In3Te4 (space group R-3m), -1% biaxial strain in the (0001) plane by r²SCAN+D3(BJ) → volume per atom 30.7 Å³ per atom
AlB2P2As (space group Imm2) by r2SCAN meta-GGA (remark: without LO-TO splitting) → highest optical phonon frequency at Γ 713 cm⁻¹
SnCSi6 (space group Cm) by DFT (PBEsol) → volume per atom 18.6 Å³ per atom
Cd4Hg2S3TeSe2 (space group Cm) by r2SCAN meta-GGA → minimum first-shell distance around Te 2.776 Å, d_max from Te to its first coordination shell 2.811 Å
WTlOBr4 (space group C2/m), +0.8% biaxial strain in the (100) plane by DFT-LDA → DOS within ~0.2 eV of EF 0.860 states/eV per atom
ordered Cd0.4Zn0.6S0.4Se0.6 (space group Imm2), +1.5% biaxial strain in the (001) plane, other dimensions held by HSE06 hybrid DFT → calculated band gap 1.94 eV
AgCd2AlTe4 (space group I-42m), +1.5% biaxial strain in the (001) plane by HSE06 hybrid DFT → lowest optical phonon frequency at Γ (imaginary shown as negative) 35.87 cm⁻¹
pyrite-type MgO2 by r2SCAN meta-GGA (remark: without LO-TO splitting) → highest optical phonon frequency at Γ 909 cm⁻¹
Ga6PAs5 (space group C222) by r²SCAN+D3(BJ)-ATM → electron band mass 0.07 m_e
LiYS2 (space group I4_1/amd) by r²SCAN+D3(BJ) → volume per atom 20.2 Å³ per atom
Zn2PN3 (space group Cmc2_1), +2% uniaxial strain along [100] by DFT-LDA → calculated band gap 3.19 eV [expt.: unstrained Zn2PN3 (Cmc21): band gap 3.7 eV (powder, diffuse reflectance)]
Ag2ZnSiO4 (space group I-42m) by r²SCAN+D3(BJ)-ATM → calculated Eg (direct) 1.204 eV